Relaxed structures from a DFT study of interstitial Ni in BaTiO3 (R3m)

They can include metastable forms and reference structures, such as a clean host or a free molecule. Learned potentials proposed many of the starting structures, and made any amorphous part.

A periodic cell (Ba12NiO36Ti12, charge +2), relaxed in HSE06 with forces of up to 0.12 eV/Å left:
61
Lattice="-5.6797 6.5584 -4.6628 2.8399 8.198 4.6628 5.6797 6.5584 -4.6628" pbc="T T T"
O 2.782 9.742 -6.883
O -1.442 12.277 -6.942
O 1.344 12.27 -6.862
O 0 14.675 -6.902
Ti 0.019 13.081 -5.936
Ba -2.815 11.425 -4.685
Ba 2.853 11.439 -4.659
Ba 0.062 16.352 -4.692
O -2.958 6.516 -4.55
O 4.249 8.941 -4.578
O -0.024 11.474 -4.553
O -1.417 13.963 -4.583
O -1.444 9.111 -4.52
O 1.333 9.054 -4.515
O 1.49 13.916 -4.535
O 4.262 13.919 -4.515
O 2.901 16.346 -4.534
O 1.372 18.85 -4.545
Ba -0.397 6.764 -4.4
Ti 5.673 9.726 -3.635
Ti 0.007 9.889 -3.596
Ti 2.903 14.679 -3.593
Ba 6.026 12.877 -2.566
Ba 2.798 8.135 -2.35
O 2.776 3.273 -2.292
Ba -2.878 8.18 -2.305
O 4.243 10.632 -2.254
O -2.76 13.086 -2.274
Ba 0.054 13.109 -2.307
O -1.426 15.602 -2.271
Ba 2.842 17.952 -2.292
O -1.437 5.746 -2.181
O 1.34 5.749 -2.219
O -0.027 8.147 -2.172
O -4.141 10.608 -2.216
O -1.392 10.668 -2.176
O 1.478 10.714 -2.233
O 1.312 15.624 -2.18
O 2.94 13.165 -2.138
O 4.252 15.451 -2.118
Ti -0.003 6.524 -1.265
Ti -0.084 16.366 -1.29
Ti 2.905 11.314 -1.229
Ti -2.735 11.369 -1.221
Ti 5.766 16.374 -1.248
Ni 4.282 13.902 -1.062
Ba 0.061 9.783 0.013
O 4.268 12.381 0.015
Ba -2.842 14.685 -0.033
O 5.586 14.667 0.037
O 1.351 2.427 0.074
O -0.002 4.779 0.082
O 1.524 7.393 0.079
O 2.885 9.858 0.053
O -1.441 12.268 0.122
O 1.31 12.336 0.15
Ti 2.935 8.108 1.072
Ti -0.067 13.052 1.073
Ti 5.781 13.023 1.161
Ba 2.819 11.502 2.282
O 1.372 9.029 2.424

A periodic cell (Ba12NiO36Ti12, charge +1, net moment 1 μB), relaxed in HSE06 with forces of up to 0.16 eV/Å left:
61
Lattice="-5.6797 6.5584 -4.6628 2.8399 8.198 4.6628 5.6797 6.5584 -4.6628" pbc="T T T"
Ba -0.007 13.096 -9.308
O 2.821 9.782 -6.888
O -1.382 12.33 -6.861
O 1.382 12.303 -6.885
O -2.874 9.79 -6.827
O 0 14.75 -6.839
O 1.404 17.205 -6.828
Ti 0.027 13.031 -5.902
Ni 1.467 15.532 -5.682
Ba 2.879 11.454 -4.675
O -2.841 6.448 -4.568
O -1.333 9.026 -4.569
O 1.411 9.053 -4.552
Ba -2.813 11.429 -4.632
O 0.007 11.459 -4.571
O 2.821 6.555 -4.518
O -4.276 9.012 -4.496
O 4.319 9.03 -4.517
O 1.422 13.904 -4.522
O 4.188 13.948 -4.52
O 2.846 16.373 -4.508
Ti 0.068 9.811 -3.597
Ti 5.711 9.776 -3.568
Ti 2.852 14.707 -3.556
Ba -2.529 7.992 -2.544
Ba -0.054 3.267 -2.286
Ba 2.861 8.206 -2.297
Ba -0.05 13.127 -2.345
Ba 5.652 13.062 -2.294
Ba 2.795 18.004 -2.326
O -1.322 5.708 -2.197
O 1.435 5.748 -2.164
O 0.055 8.15 -2.227
O -1.494 10.668 -2.212
O 1.399 10.688 -2.243
O 4.15 10.704 -2.159
O -2.887 13.053 -2.188
O 2.787 13.101 -2.217
O -1.432 15.593 -2.164
O 1.343 15.589 -2.211
O 4.261 15.569 -2.199
Ti 2.751 11.49 -1.277
Ti 5.656 16.36 -1.265
Ti 0.079 6.473 -1.218
Ti -2.826 11.448 -1.248
Ti -0.009 16.367 -1.248
Ba -0.024 9.779 -0.016
Ba 2.855 14.72 0.002
O 0.024 4.88 0.134
O 1.394 7.349 0.149
O -1.419 12.273 0.114
O 1.352 12.27 0.101
O 4.154 7.411 0.164
O 2.723 9.779 0.155
Ba 5.302 10.022 0.239
O 7.009 12.331 0.162
O 4.233 12.383 0.167
Ti -0.026 13.015 1.046
Ti 2.763 8.142 1.098
Ti 5.671 13.162 1.091
O 1.345 9.003 2.484

A periodic cell (Ba12NiO36Ti12), relaxed in HSE06 with forces of up to 0.13 eV/Å left:
61
Lattice="-5.6797 6.5584 -4.6628 2.8399 8.198 4.6628 5.6797 6.5584 -4.6628" pbc="T T T"
Ba 0.014 9.867 -7.003
O -2.821 9.823 -6.865
O 2.852 9.802 -6.839
O 1.374 12.329 -6.847
O 0.308 14.944 -6.689
Ti 0.064 13.132 -5.85
Ba 0.004 6.572 -4.653
O 2.736 6.516 -4.613
O -1.444 9.05 -4.556
Ba 2.837 11.437 -4.614
O -0.067 11.465 -4.569
O 2.807 16.369 -4.584
O -2.826 6.501 -4.54
O 4.232 8.944 -4.506
O 1.306 9.075 -4.527
O 1.457 13.91 -4.472
O 4.2 13.964 -4.53
Ti -0.073 9.848 -3.599
Ti 2.845 14.768 -3.581
Ti 5.728 9.768 -3.509
Ni 4.709 7.62 -3.02
Ba 0.01 3.265 -2.31
O 4.221 5.808 -2.294
Ba -2.797 8.171 -2.33
O -2.799 13.079 -2.261
Ba 0.025 13.114 -2.331
Ba 5.668 13.127 -2.349
O -1.439 5.74 -2.205
O 1.323 5.782 -2.207
O -0.094 8.18 -2.199
Ba 2.473 8.319 -2.205
O -1.467 10.676 -2.227
O 1.421 10.746 -2.194
O 4.208 10.697 -2.192
O 2.852 13.111 -2.172
O -1.358 15.623 -2.238
O 1.402 15.626 -2.208
O 4.275 15.627 -2.241
Ti -2.851 11.441 -1.295
Ti 0.042 16.437 -1.273
Ti 5.703 16.375 -1.257
Ti -0.066 6.459 -1.21
Ti 2.864 11.513 -1.231
Ba -2.658 14.609 -0.21
Ba 2.819 4.956 -0.033
Ba -0.022 9.845 0.021
O 1.369 2.497 0.112
O -0.055 4.914 0.073
O 1.447 7.403 0.131
O 4.224 7.432 0.091
O 2.814 9.808 0.127
Ba 5.662 9.892 0.055
O -1.366 12.293 0.133
O 1.399 12.321 0.15
O 4.279 12.306 0.142
O 7.056 12.348 0.077
Ti 5.709 13.18 1.042
Ti 2.854 8.191 1.053
Ti 0.033 13.101 1.084
O 1.456 4.207 2.383
O 1.381 9.032 2.452

A periodic cell (Ba12NiO36Ti12, charge +4, net moment 2 μB), relaxed in DD-RSH-CAM:
61
Lattice="-5.6797 6.5584 -4.6628 2.8399 8.198 4.6628 5.6797 6.5584 -4.6628" pbc="T T T"
O 2.686 9.803 -6.882
O -1.449 12.24 -6.899
O 1.346 12.27 -6.92
O -0.002 14.613 -6.863
Ti 0.067 13.045 -5.912
Ti -2.713 8.084 -5.74
Ba 0.382 16.156 -4.894
Ba 5.64 6.619 -4.68
O -2.918 6.54 -4.617
Ba -0.028 6.525 -4.61
O -1.469 8.993 -4.61
O -0.017 11.393 -4.567
Ba 2.798 11.476 -4.634
O -1.469 13.92 -4.552
O 1.497 13.874 -4.569
O 2.912 16.315 -4.565
O 2.757 6.52 -4.519
O 1.313 9.006 -4.534
O 4.269 13.939 -4.512
O 4.242 9.074 -4.444
Ti 0.02 9.825 -3.601
Ti 5.689 9.827 -3.557
Ti 2.954 14.697 -3.576
Ti 2.963 5.066 -3.449
Ba 0.028 13.106 -2.366
Ba 2.808 17.982 -2.355
Ba -2.809 8.15 -2.341
Ba 2.857 8.211 -2.299
Ba 5.715 13.076 -2.31
O 1.33 5.726 -2.23
O -1.43 5.834 -2.172
O -0.023 8.175 -2.216
O 1.437 10.634 -2.224
O -4.156 10.679 -2.219
O -1.441 10.691 -2.24
O -2.817 13.125 -2.249
O 2.841 13.054 -2.184
O 4.207 15.532 -2.207
O 1.329 15.583 -2.191
O 4.229 10.698 -2.052
Ba -0.486 3.489 -1.97
Ti -0.007 6.618 -1.269
Ti -2.745 11.433 -1.294
Ti 2.767 11.462 -1.301
Ti 5.559 16.327 -1.244
Ba 2.78 4.851 -0.008
Ba 0.026 9.815 0.042
O 1.468 7.425 0.102
O -1.446 12.318 0.073
O 6.902 12.312 0.142
O 1.32 2.47 0.152
O -0.026 4.868 0.193
O 1.325 12.327 0.162
O 2.949 9.886 0.306
O 4.212 12.149 0.258
Ti -0.114 13.059 1.047
Ti 2.868 7.995 1.11
Ni 4.234 10.592 1.322
O 4.227 9.11 2.364
O 5.465 11.332 2.37
O 1.262 9.071 2.526

A periodic cell (Ba12NiO36Ti12, charge +3, net moment 1 μB), relaxed in DD-RSH-CAM with forces of up to 0.15 eV/Å left:
61
Lattice="-5.6797 6.5584 -4.6628 2.8399 8.198 4.6628 5.6797 6.5584 -4.6628" pbc="T T T"
Ba 0.074 9.848 -7.001
O -2.742 9.774 -6.934
O 1.3 12.36 -6.851
O 3.007 9.916 -6.771
Ti -0.098 13.065 -5.966
O 4.277 9.14 -4.691
Ba -2.836 11.426 -4.711
Ba 0.051 16.368 -4.716
O 2.909 6.591 -4.634
O -1.434 9 -4.574
O -0.125 11.473 -4.593
O 2.83 16.422 -4.586
O 1.438 18.907 -4.605
O -2.763 6.494 -4.546
O 1.301 9.096 -4.527
O 4.175 14.001 -4.536
O 1.417 14.069 -4.531
Ba 2.401 11.742 -4.388
Ti -0.065 9.778 -3.608
Ti 2.862 14.85 -3.625
Ti 5.829 9.716 -3.46
Ba 2.833 8.266 -2.4
Ba 5.65 13.063 -2.395
O 1.379 5.777 -2.263
O 4.255 5.774 -2.301
Ba -2.819 8.116 -2.305
O -0.047 8.128 -2.259
O 5.619 8.214 -2.333
O 7.077 10.65 -2.325
O -2.826 13.041 -2.269
Ba -0.021 13.133 -2.33
O -1.31 15.533 -2.271
O -1.491 10.65 -2.234
O 1.421 10.696 -2.205
O 4.188 10.692 -2.241
O 2.833 13.079 -2.188
O 1.464 15.604 -2.202
O 4.347 15.668 -2.249
O -1.425 5.599 -2.125
Ti 0.148 6.597 -1.256
Ti -2.782 11.465 -1.291
Ti 2.847 11.473 -1.292
Ti 5.771 16.223 -1.254
Ti 0.148 16.357 -1.271
Ni -1.399 4.084 -1.079
Ba -2.741 14.731 -0.061
O -0.144 4.82 -0.045
O 1.407 7.308 0.041
O 4.198 7.363 0.041
Ba 0.03 9.819 -0.032
Ba 2.906 14.72 -0.017
O 1.377 2.467 0.1
O 2.852 9.701 0.07
O -1.331 12.29 0.095
O 1.442 12.284 0.132
O 4.399 12.339 0.066
Ti 2.891 8.117 1.022
Ti 0.088 13.084 1.01
Ti 5.804 13.1 1.006
Ba 3.247 11.249 2.04
O 1.409 9.009 2.387

A periodic cell (Ba12NiO36Ti12, charge +2), relaxed in DD-RSH-CAM with forces of up to 0.16 eV/Å left:
61
Lattice="-5.6797 6.5584 -4.6628 2.8399 8.198 4.6628 5.6797 6.5584 -4.6628" pbc="T T T"
O 2.774 9.734 -6.877
O -1.442 12.28 -6.934
O 1.332 12.266 -6.861
O -0.003 14.667 -6.907
Ti -0.01 13.064 -5.949
Ba -2.83 11.427 -4.689
Ba 2.835 11.438 -4.666
Ba 0.092 16.343 -4.695
O 4.243 8.936 -4.584
O -0.026 11.483 -4.559
O -1.408 13.966 -4.583
O -2.972 6.507 -4.541
O -1.442 9.129 -4.507
O 1.314 9.062 -4.506
O 1.525 13.923 -4.522
O 4.292 13.905 -4.517
O 2.931 16.328 -4.524
Ba -0.421 6.781 -4.402
Ti 5.642 9.708 -3.649
Ti -0.011 9.905 -3.598
Ti 2.937 14.674 -3.609
Ba 6.045 12.87 -2.565
Ba 2.782 8.127 -2.362
O 2.763 3.275 -2.288
Ba -2.891 8.186 -2.31
O 4.257 10.616 -2.259
O -2.745 13.07 -2.262
Ba 0.076 13.119 -2.314
Ba 2.838 17.94 -2.298
O -1.439 5.751 -2.174
O 1.326 5.751 -2.208
O -0.026 8.139 -2.165
O -4.103 10.621 -2.192
O -1.362 10.673 -2.176
O 1.499 10.719 -2.229
O 1.287 15.639 -2.15
O 2.958 13.151 -2.14
O 4.255 15.441 -2.112
Ti -0.023 6.532 -1.271
Ti -0.116 16.384 -1.298
Ti 5.758 16.368 -1.258
Ti 2.928 11.31 -1.249
Ti -2.702 11.391 -1.234
Ni 4.278 13.898 -1.06
Ba 0.074 9.795 0.01
O 2.898 9.851 0.046
O 4.275 12.376 0.009
Ba -2.85 14.679 -0.039
O 5.579 14.657 0.036
O 1.342 2.419 0.071
O -0.012 4.757 0.094
O 1.545 7.404 0.092
O -1.447 12.267 0.124
O 7.042 12.297 0.141
O 1.293 12.351 0.166
Ti 2.952 8.134 1.051
Ti -0.084 13.062 1.073
Ti 5.767 13.016 1.156
Ba 2.81 11.51 2.268
O 1.364 9.032 2.429
O 4.243 9.043 2.387

A periodic cell (Ba12NiO36Ti12, charge +1, net moment 1 μB), relaxed in DD-RSH-CAM with forces of up to 0.18 eV/Å left:
61
Lattice="-5.6797 6.5584 -4.6628 2.8399 8.198 4.6628 5.6797 6.5584 -4.6628" pbc="T T T"
O 2.818 9.78 -6.894
O -1.371 12.329 -6.858
O 1.383 12.295 -6.887
O -0.002 14.723 -6.851
O -2.871 9.779 -6.816
O 1.405 17.209 -6.837
Ti 0.035 13.042 -5.926
Ni 1.443 15.535 -5.709
Ba 2.896 11.457 -4.682
O -2.849 6.432 -4.551
O -1.319 9.037 -4.552
O 1.414 9.059 -4.552
Ba -2.809 11.436 -4.636
O 0.012 11.451 -4.565
O 2.82 6.557 -4.524
O -4.262 9.003 -4.496
O 4.333 9.035 -4.519
O 1.424 13.905 -4.527
O 4.179 13.948 -4.503
O 2.831 16.357 -4.508
Ti 5.731 9.784 -3.586
Ti 0.079 9.851 -3.622
Ti 2.845 14.7 -3.553
Ba -2.509 7.986 -2.538
Ba -0.057 3.266 -2.296
Ba 2.875 8.215 -2.304
Ba -0.051 13.143 -2.346
Ba 5.649 13.058 -2.302
Ba 2.784 17.997 -2.338
O -1.3 5.705 -2.183
O 1.455 5.742 -2.169
O 0.07 8.111 -2.194
O -1.499 10.672 -2.202
O 1.391 10.685 -2.243
O -2.888 13.05 -2.185
O 2.778 13.097 -2.213
O -1.429 15.596 -2.153
O 1.335 15.588 -2.193
O 4.262 15.575 -2.194
O 4.131 10.714 -2.142
Ti -2.829 11.456 -1.252
Ti 2.731 11.49 -1.28
Ti 5.651 16.362 -1.267
Ti 0.104 6.492 -1.233
Ti -0.02 16.374 -1.245
Ba -0.032 9.774 -0.01
Ba 2.841 14.731 -0.005
Ba 8.506 14.739 0.01
O 0.039 4.851 0.145
O -1.425 12.268 0.112
O 1.345 12.266 0.098
O 1.398 7.341 0.152
O 4.145 7.414 0.176
O 2.716 9.772 0.158
Ba 5.307 10.023 0.242
O 7.001 12.339 0.165
O 4.242 12.399 0.174
Ti -0.038 13.009 1.041
Ti 2.755 8.146 1.094
Ti 5.662 13.177 1.091
O 1.336 9.002 2.483

A periodic cell (Ba12NiO36Ti12, net moment 2 μB), relaxed in HSE06 with forces of up to 0.17 eV/Å left:
61
Lattice="-5.6797 6.5584 -4.6628 2.8399 8.198 4.6628 5.6797 6.5584 -4.6628" pbc="T T T"
Ba 0.052 9.878 -6.995
O -2.819 9.822 -6.905
O 2.859 9.807 -6.856
O 1.398 12.314 -6.89
O 1.447 17.235 -6.903
Ti 0.044 13.094 -5.797
Ba 0.035 6.582 -4.615
O 2.812 6.561 -4.57
O -1.448 9.038 -4.569
O 4.243 9.078 -4.558
Ba 2.822 11.455 -4.612
O 2.839 16.406 -4.563
O -2.77 6.506 -4.538
O 1.332 9.067 -4.492
O -0.049 11.433 -4.533
O 1.466 13.995 -4.52
O 4.209 13.973 -4.514
Ti -0.077 9.839 -3.589
Ti 5.703 9.773 -3.552
Ti 2.844 14.771 -3.58
Ni 4.254 7.399 -3.447
Ba 0.03 3.276 -2.311
O 4.187 5.732 -2.303
Ba -2.859 8.162 -2.323
O 5.653 8.293 -2.294
Ba 0.038 13.104 -2.326
Ba 5.686 13.125 -2.321
O -1.432 5.74 -2.18
O 1.319 5.809 -2.177
O -0.103 8.193 -2.185
O -1.471 10.658 -2.229
O 4.185 10.74 -2.184
O -2.81 13.048 -2.239
O 2.838 13.157 -2.185
O -1.321 15.597 -2.237
O 1.433 15.643 -2.217
O 4.314 15.632 -2.212
Ba 2.486 8.408 -2.057
O 1.425 10.776 -2.146
Ti -2.845 11.408 -1.278
Ti 0.087 16.436 -1.285
Ti 5.717 16.386 -1.262
Ti -0.066 6.484 -1.199
Ti 2.869 11.582 -1.212
Ba -2.51 14.581 -0.194
Ba 2.817 4.961 -0.02
Ba 5.654 9.846 -0.013
Ba -0.026 9.864 0.039
O 1.365 2.509 0.091
O -0.031 4.939 0.115
O 4.228 7.409 0.101
O -1.318 12.288 0.12
O 4.29 12.339 0.131
O 7.074 12.328 0.08
O 1.447 7.427 0.18
O 2.843 9.807 0.181
O 1.44 12.332 0.173
Ti 2.86 8.2 1.102
Ti 0.058 13.103 1.125
Ti 5.77 13.126 1.09
O 1.424 9.038 2.485

A periodic cell (Ba12NiO36Ti12, charge +2), relaxed in HSE06:
61
Lattice="-5.6797 6.5584 -4.6628 2.8399 8.198 4.6628 5.6797 6.5584 -4.6628" pbc="T T T"
O 2.841 9.757 -6.902
O 1.406 12.272 -6.915
O -1.359 12.351 -6.892
O -2.866 9.789 -6.836
O 0.102 14.802 -6.802
O 1.413 17.091 -6.782
Ti 0.066 12.955 -5.892
Ni 1.441 15.543 -5.726
Ba -2.783 11.422 -4.651
Ba 2.898 11.433 -4.689
Ba 2.848 21.277 -4.658
O 2.814 6.558 -4.554
O -1.313 9.033 -4.583
O 1.426 9.043 -4.581
O 0.046 11.497 -4.61
O 1.427 14.02 -4.648
O 2.745 16.307 -4.625
O -4.255 8.997 -4.515
O 4.332 9.001 -4.536
O 4.21 13.931 -4.544
Ti 0.096 9.751 -3.594
Ti 5.746 9.759 -3.595
Ti 2.937 14.662 -3.504
Ba -2.492 7.958 -2.568
Ba -0.022 13.14 -2.381
Ba 2.797 17.973 -2.353
Ba -0.034 3.26 -2.308
O 0.082 8.165 -2.272
Ba 2.902 8.188 -2.305
O 1.413 10.682 -2.269
Ba 5.684 13.032 -2.294
O 2.774 13.111 -2.292
O 4.238 15.558 -2.279
O -1.298 5.689 -2.212
O 1.451 5.75 -2.178
O -1.468 10.666 -2.238
O 4.15 10.706 -2.178
O -2.896 13.019 -2.218
O -1.437 15.584 -2.18
O 1.338 15.587 -2.219
Ti 2.755 11.447 -1.29
Ti -0.006 16.366 -1.267
Ti 5.696 16.357 -1.276
Ti 0.11 6.453 -1.222
Ti -2.754 11.453 -1.247
Ba -0.008 9.768 -0.032
Ba 2.861 14.705 -0.024
O 0.058 4.865 0.129
O 1.399 7.351 0.125
O 2.718 9.795 0.114
O -1.431 12.221 0.086
O 1.352 12.264 0.076
O 7.01 12.332 0.146
O 4.235 12.392 0.142
O -0.003 14.617 0.082
O 4.15 7.417 0.153
Ba 5.284 10.039 0.26
Ti -0.01 13.008 1.026
Ti 2.775 8.134 1.075
Ti 5.685 13.17 1.066
O 1.344 8.992 2.461

A periodic cell (Ba12NiO36Ti12), relaxed in DD-RSH-CAM with forces of up to 0.26 eV/Å left:
61
Lattice="-5.6797 6.5584 -4.6628 2.8399 8.198 4.6628 5.6797 6.5584 -4.6628" pbc="T T T"
Ba -0.017 9.868 -7.007
O 2.827 9.788 -6.841
O 1.456 12.278 -6.732
Ti 0.308 12.962 -5.453
Ba -0.027 6.565 -4.654
O 2.807 6.548 -4.608
O 4.268 9.043 -4.581
O -1.441 9.07 -4.552
Ba 2.916 11.427 -4.584
O 2.821 16.391 -4.554
O -2.881 6.527 -4.495
O 1.303 9.068 -4.52
O -0.041 11.45 -4.487
O -1.392 13.941 -4.502
O 1.461 13.995 -4.488
O 4.207 14.019 -4.527
Ti 5.703 9.789 -3.63
Ti -0.092 9.746 -3.513
Ti 2.943 14.853 -3.514
Ni 4.791 7.061 -2.485
Ba 5.696 13.142 -2.379
O 4.015 5.46 -2.333
O 1.277 5.822 -2.266
Ba -2.862 8.213 -2.327
Ba 2.571 8.374 -2.298
O 5.814 8.535 -2.32
O -4.194 10.758 -2.307
O 4.192 10.766 -2.253
O -2.82 13.097 -2.253
O -0.057 17.936 -2.294
O -1.435 5.788 -2.193
O -0.078 8.252 -2.248
O -1.462 10.693 -2.206
O 1.437 10.745 -2.17
Ba 0.023 13.117 -2.201
O 2.829 13.142 -2.201
O -1.385 15.579 -2.246
O 1.387 15.619 -2.192
O 4.251 15.612 -2.244
Ti -2.875 11.485 -1.31
Ti -0.009 16.437 -1.312
Ti -0.039 6.48 -1.231
Ti 2.895 11.562 -1.25
Ti 5.723 16.405 -1.247
Ba -2.745 14.711 -0.226
Ba 2.812 4.942 -0.055
O 1.37 2.534 0.004
O -0.021 4.992 0.044
Ba 0.015 9.888 0.009
Ba 5.674 9.871 -0.036
O 7.028 12.319 -0.017
O 1.486 7.418 0.081
O 2.873 9.785 0.103
O 4.21 12.304 0.067
O -1.4 12.356 0.164
O 1.351 12.358 0.171
Ti 2.905 8.182 1.022
Ti 5.71 13.151 0.99
Ti -0.019 13.146 1.128
Ba 2.843 11.483 2.277
O 1.352 9.061 2.436

A periodic cell (Ba12NiO36Ti12), relaxed in DD-RSH-CAM:
61
Lattice="-5.6797 6.5584 -4.6628 2.8399 8.198 4.6628 5.6797 6.5584 -4.6628" pbc="T T T"
Ba 0.052 9.878 -7.004
O -2.819 9.811 -6.907
O 2.862 9.796 -6.856
O 1.407 12.306 -6.896
O 1.453 17.24 -6.904
Ti 0.036 13.094 -5.805
O 2.82 6.548 -4.572
Ba 0.04 6.583 -4.614
O -1.449 9.037 -4.574
O 4.252 9.08 -4.557
Ba 2.815 11.449 -4.608
O 2.843 16.398 -4.566
O -2.773 6.5 -4.533
O 1.32 9.065 -4.48
O -0.055 11.417 -4.518
O 1.477 14.002 -4.508
O 4.207 13.978 -4.513
Ti -0.094 9.829 -3.59
Ti 5.704 9.784 -3.563
Ti 2.846 14.776 -3.583
Ni 4.254 7.397 -3.439
Ba 0.033 3.274 -2.311
O 4.174 5.714 -2.313
Ba -2.868 8.161 -2.332
O 5.66 8.312 -2.307
Ba 0.04 13.1 -2.327
Ba 5.69 13.128 -2.325
O -1.433 5.742 -2.176
O 1.304 5.813 -2.167
O -0.106 8.192 -2.182
O -1.477 10.654 -2.23
O 4.184 10.752 -2.175
O -2.806 13.042 -2.232
O 2.84 13.161 -2.18
O -1.317 15.597 -2.231
O 1.433 15.646 -2.217
O 4.324 15.635 -2.212
Ba 2.475 8.417 -2.054
O 1.435 10.782 -2.132
Ti -2.846 11.407 -1.284
Ti 0.088 16.436 -1.292
Ti 5.72 16.385 -1.267
Ti -0.076 6.486 -1.2
Ti 2.87 11.59 -1.211
Ba -2.504 14.579 -0.191
Ba 2.808 4.962 -0.03
Ba 5.656 9.847 -0.023
Ba -0.025 9.87 0.033
O 1.361 2.52 0.089
O -0.034 4.946 0.113
O 4.219 7.413 0.107
O -1.31 12.292 0.126
O 4.291 12.34 0.132
O 7.07 12.322 0.077
O 1.46 7.435 0.182
O 2.849 9.796 0.182
O 1.442 12.336 0.18
Ti 2.863 8.201 1.107
Ti 0.06 13.107 1.127
Ti 5.771 13.118 1.078
O 1.423 9.04 2.487

A periodic cell (Ba12NiO36Ti12, charge +2), relaxed in DD-RSH-CAM with forces of up to 0.13 eV/Å left:
61
Lattice="-5.6797 6.5584 -4.6628 2.8399 8.198 4.6628 5.6797 6.5584 -4.6628" pbc="T T T"
O 2.836 9.751 -6.908
O 1.418 12.258 -6.92
O -1.336 12.358 -6.888
O -2.871 9.778 -6.835
O 0.123 14.786 -6.8
O 1.419 17.077 -6.772
Ti 0.088 12.954 -5.909
Ni 1.441 15.535 -5.721
Ba -2.772 11.428 -4.657
Ba 2.925 11.428 -4.696
Ba 2.836 21.281 -4.669
O 2.813 6.566 -4.559
O -1.292 9.039 -4.571
O 1.435 9.047 -4.583
O 0.057 11.49 -4.615
O 1.437 14.014 -4.65
O 2.74 16.295 -4.623
O -4.228 8.985 -4.516
O 4.364 9.011 -4.524
O 4.201 13.934 -4.522
Ti 0.112 9.777 -3.616
Ti 5.776 9.755 -3.605
Ti 2.924 14.656 -3.508
Ba -2.469 7.949 -2.575
Ba -0.036 13.152 -2.393
Ba 2.777 17.965 -2.366
Ba -0.051 3.268 -2.308
O 0.094 8.146 -2.262
Ba 2.923 8.201 -2.31
O 1.402 10.684 -2.276
Ba 5.68 13.02 -2.298
O 2.76 13.113 -2.287
O 4.236 15.56 -2.27
O -1.263 5.704 -2.19
O 1.478 5.753 -2.179
O -1.476 10.669 -2.235
O 4.126 10.721 -2.15
O -2.903 13.008 -2.213
O -1.439 15.593 -2.18
O 1.327 15.586 -2.208
Ti -2.761 11.446 -1.255
Ti 2.725 11.464 -1.296
Ti 5.669 16.343 -1.29
Ti -0.026 16.372 -1.271
Ti 0.141 6.475 -1.236
Ba -0.017 9.762 -0.04
Ba 2.851 14.707 -0.026
O 0.084 4.844 0.14
O 1.395 7.348 0.126
O 2.706 9.789 0.126
O -1.437 12.218 0.08
O 1.343 12.259 0.074
O -0.007 14.598 0.094
O 4.133 7.428 0.167
O 6.995 12.341 0.154
O 4.236 12.409 0.158
Ba 5.261 10.055 0.258
Ti -0.039 12.992 1.015
Ti 2.758 8.142 1.074
Ti 5.671 13.186 1.063
O 1.332 8.989 2.46

A periodic cell (Ba12NiO36Ti12, charge +3, atomic moments summing to 0.9 μB), relaxed in r2SCAN with forces of up to 0.13 eV/Å left:
61
Lattice="-5.6797 6.5584 -4.6628 2.8399 8.198 4.6628 5.6797 6.5584 -4.6628" pbc="T T T"
Ba 0.015 9.79 -6.955
O 2.801 9.802 -6.947
O 1.374 12.291 -6.916
O 0.008 14.71 -6.944
Ti 0.077 13.123 -5.897
Ba -2.782 11.449 -4.697
Ba 2.883 11.465 -4.655
Ba 0.058 16.39 -4.694
O -2.944 6.567 -4.612
O 1.369 9.047 -4.566
O 4.236 8.952 -4.631
O -1.438 9.117 -4.572
O 0 11.493 -4.597
O 1.466 13.929 -4.594
O -1.4 13.97 -4.619
O 2.889 16.376 -4.575
O 4.26 13.931 -4.548
Ba -0.377 6.784 -4.372
Ti 5.771 9.787 -3.573
Ti 0.03 9.899 -3.589
Ti 2.89 14.762 -3.617
Ba 6.055 12.905 -2.593
Ba 2.837 8.16 -2.36
O 4.237 5.732 -2.336
O 1.376 5.763 -2.288
Ba -2.841 8.203 -2.32
O -4.192 10.585 -2.305
O 1.47 10.719 -2.264
O 4.248 10.667 -2.287
O -2.736 13.087 -2.296
Ba 0.062 13.117 -2.319
O -1.439 5.747 -2.218
O -0.008 8.186 -2.194
O -1.397 10.676 -2.225
O 4.239 15.467 -2.183
O 1.357 15.608 -2.237
O 2.982 13.208 -2.143
Ti 0.03 6.544 -1.253
Ti 2.894 11.315 -1.202
Ti -2.71 11.446 -1.211
Ti -0.052 16.316 -1.243
Ti 5.813 16.449 -1.22
Ni 4.267 13.929 -1.123
O 5.514 14.673 -0.077
O 1.378 2.446 0.023
O 0.02 4.818 0.029
O 1.528 7.398 0.027
Ba 0.058 9.794 0.007
O 2.893 9.866 0.036
O 7.067 12.311 0.043
O 4.253 12.412 -0.04
Ba -2.837 14.719 -0.016
O -1.429 12.278 0.072
O 1.349 12.35 0.096
Ti 2.948 8.144 1.078
Ti -0.024 13.049 1.109
Ti 5.803 13.009 1.225
Ba 2.85 11.508 2.305
O 5.639 11.484 2.32
O 1.387 9.029 2.388
O 4.263 9.041 2.356
